## Zr4AgGa (space group I422), -2.4% uniaxial strain along [100]
r²SCAN results
mean atomic volume: 21 Å^3/atom

## cristobalite-type BAsO4, +2.4% biaxial strain in the (110) plane, other dimensions held
GGA-PBEsol results
strain energy per atom: 4.793 meV atom⁻¹
average in-plane stress (tensile positive): 3.169 GPa

## CaNaSeCl (space group R3m)
GGA-PBEsol results
B0: 28 GPa

## Pd3Zr2Mg (space group P4/mmm)
r²SCAN results
heat of formation: -0.7 eV atom⁻¹

## chalcostibite CuSbS2, at 6 GPa
sX-LDA results
calculated bandgap: 1.5 eV
measured: CuSbS2 (Pnma): band gap 1.5 eV (direct, p-type)

## AuRbSe (space group Cmcm)
r²SCAN+D3(BJ) results
mean atomic volume: 31 Å^3/atom
measured: volume 31.76 Å³/atom (diffraction)

## Zr2Hf2CN3 (space group P4/mmm)
r²SCAN-L results
mean atomic volume: 12 Å^3/atom

## rock-salt AgCl (space group Fm-3m), -1.6% uniaxial strain along [111]
r²SCAN results
minimum optical phonon frequency ω_min at the Γ point (imaginary modes negative): 111.7 cm^-1
mean high-frequency relative permittivity: 4.531
static refractive index n(0) averaged over directions: 2.129
refractive index difference ne − no: -0.015
measured: unstrained AgCl (Fm-3m): electronic permittivity 4 (table mostly at 300 K); unstrained AgCl (cubic, Fm-3m): refractive index 2.071 (293 K)

## Ga3AgBa (space group I4mm), +2.4% biaxial strain in the (001) plane
GGA-PBEsol results
minimum optical phonon frequency ω_min at the Γ point (imaginary modes negative): 60.45 cm^-1

## InAgScY (space group F-43m)
GGA-PBEsol results
near-Fermi-level density of states (DOS, window half-width ≈ 0.2 eV): 0.970 states/eV per atom
mean magnitude of the group velocity on the Fermi surface: 2.188 10⁵ m/s
Voigt–Reuss–Hill shear modulus: 29.94 GPa
E_Hill: 79.45 GPa
C11: 101.5 GPa
C12: 63.90 GPa

## SnPtTe3S (space group P3m1)
v2-sregTM results
near-Fermi-level density of states (DOS, window half-width ≈ 0.2 eV): 0.473 states/eV per atom

## ordered Sr0.5Ca0.5Ag (space group P4/mmm)
GGA-PBEsol results
C33: 60.36 GPa
C44: 18.61 GPa
orientationally averaged unscreened plasma frequency: 5.552 eV
free-carrier plasma energy in the ab plane: 5.505 eV
intraband plasma energy for polarisation parallel to the c axis: 5.644 eV
direction-averaged ρλ: 11.05 10⁻¹⁶ Ω m²

## ordered Sn0.5Ge0.5 (space group Cm)
HSE06 results
calculated bandgap: 0.0 eV

## HfAuAl (space group P-6m2)
GGA-PBEsol results
near-Fermi-level density of states (DOS, window half-width ≈ 0.2 eV): 0.508 states/eV per atom
mean magnitude of the group velocity on the Fermi surface: 4.894 10⁵ m/s
structural energy difference relative to the F-43m form: -46.14 meV atom⁻¹

## Sr2TeI2 (space group R-3m)
optB88-vdW results
mean atomic volume: 42 Å^3/atom

## ordered SnP0.5As0.5 (space group R3m)
TM results
heat of formation: 0.0 eV atom⁻¹

## Na2SrPbI6 (space group R3)
LDA results
remark: doubtful
average electron effective mass: 1.18 mₑ

## Zn2CaP2 (space group P-3m1), +1.5% biaxial strain in the (0001) plane
GGA-PBEsol results
remark: doubtful
c-axis phonon thermal conductivity κph at T = 300 K: 4.427 W m-1 K-1
measured: unstrained Zn2CaP2 (P-3m1): thermal conductivity 3.3 W/(m K) (295 K, experimental lattice thermal conductivity)

## Cr2AgScO8 (space group I-4m2), at 5 GPa
HSE06 results
a-axis lattice constant: 6.911 Å
lattice constant c: 6.001 Å
ρ: 4.458 g/cm³
mean NN distance: 1.726 Å
shortest Ag nearest-neighbour distance: 2.267 Å
d_max from Ag to its first coordination shell: 2.509 Å

## LiNbTe2 (space group P63/mmc)
optB88-vdW results
mean atomic volume: 23 Å^3/atom

## GeSiC (space group Imm2)
GGA-PBEsol results
mean atomic volume: 14 Å^3/atom

## NiAs-type CrTe (space group P63/mmc)
optB86b-vdW results
near-Fermi-level density of states (DOS, window half-width ≈ 0.2 eV): 0.682 states/eV per atom
spin polarisation in the vicinity of the Fermi level: 39.49 %
largest atomic spin magnetic moment: 3.422 Bohr magnetons
measured: ordered moment 2.45 μB (NiAs type, for Cr)

## FePdOTe (space group P4/nmm)
r²SCAN results
remark: doubtful: it relaxed to a cell whose proportions differ from the given one's by over 8%; without LO-TO splitting
maximum zone-center phonon frequency (no LO-TO splitting): 534 cm^-1

## Cu2NiLa (space group R3m)
PET-OMat-S (machine-learned potential) results
heat of formation: -0.2 eV atom⁻¹